| Formula | Symmetry | Case | experimental value | Method | V/N [Å³/atom] |
|---|---|---|---|---|---|
| Rh₂Ga₂Sn | P-3m1 | - | - | vdW-DF | 18.9 |
| Zr2Ti4CuAgN2 | I4/mmm | - | - | PET-MAD-S 1.6 (machine-learned potential) | 14.9 |
| K₂TlAsI₆ | R3 | - | - | r2SCAN | 44.4 |
| ZrAuIn | P6₃mc | - | - | r2SCAN | 21.1 |
| IrCo | Fddd | - | - | PET-OMat-S (machine-learned potential) | 12.6 |
| AuPbAs | P3m1 | - | - | PBEsol | 23.6 |
| Ca₄Au₄BiSb₃ | P-43m | - | - | SevenNet-0 (machine-learned potential) | 27.1 |
| zinc-blende ZnSe | F-43m | +2.25% uniaxial strain along [110] | unstrained ZnSe (F-43m): volume = 22.76 Å³/atom (diffraction) | PBEsol | 22.5 |
| Pb4SiGe3 | R3m | - | - | MACE-MPA-0 (machine-learned potential) | 31.6 |
| fluorite-type SrF₂ | - | - | volume = 16.26 Å³/atom (diffraction) | BEEF-vdW | 17.3 |
| Sc₃GeSe₂ | Immm | -3% uniaxial strain along [100] | - | r2SCAN | 20.3 |
| fluorite-type Al₂Cu | - | - | Al2Cu (I4/mcm): volume = 14.96 Å³/atom (diffraction) | EAM (force field) | 15.2 |
| AuIn₂ | Fm-3m | - | volume = 22.91 Å³/atom (diffraction) | PBEsol | 23.3 |
| ordered Mg₂Si₀.₅Ge₀.₅O₄ | F-43m | - | - | LDA | 9.4 |
| MgTiGa₂ | P4/mmm | +1.6% uniaxial strain along [001] | - | MS2 | 16.3 |
| PbTiF₆ | Fm-3m | +3% uniaxial strain along [001] | - | MACE-MPA-0+D3(BJ) (machine-learned potential) | 21.3 |